Calculated properties

* ordered Hf0.25Zr0.75O2 (space group P-4m2, #115): r2SCAN V/N 11.2 Å³/atom
* ReO3-type WO3, +0.75% equibiaxial strain in (001): PBE V/N 14.2 Å³/atom [experiment: unstrained WO3 (P21/c): volume 13.24 Å³/atom (diffraction)]
* TaNbAsP (space group P3m1, #156): MACE-MPA-0 (machine-learned potential) V/N 16.3 Å³/atom
* ordered Ta0.5Nb0.5C (space group Imm2, #44): PBE V/N 11.6 Å³/atom
* ordered InP0.6As0.4 (space group R3m, #160), +1.5% strain applied along the [0001] axis: PBEsol+D3 V/N 26.7 Å³/atom
* SnGeSi2O8 (space group Imm2, #44): MACE-MPA-0 (machine-learned potential) V/N 9.6 Å³/atom
* Zn3S2Se (space group P3m1, #156): Stillinger-Weber (force field) V/N 20.9 Å³/atom
* GeI4 (space group P-43m, #215): LDA V/N 39.9 Å³/atom [experiment: GeI4 (Pa-3): volume 42.02 Å³/atom (diffraction)]
* 1T-TiSe2, P = 2 GPa: SevenNet-0 (machine-learned potential) V/N 21.7 Å³/atom [experiment: TiSe2 (P-3m1) at ambient pressure: volume 21.80 Å³/atom (diffraction)]
* W4FeNiB4 (space group C2/m), -3% biaxial strain in the (100) plane: PBEsol V/N 9.8 Å³/atom
* ordered Hf0.5Ti0.5O2 (space group C2, #5), +2% equibiaxial strain in (001): optB88-vdW V/N 13.2 Å³/atom
* Ni6CuAl (space group P4/mmm, #123): MACE-MPA-0 (machine-learned potential) V/N 11.2 Å³/atom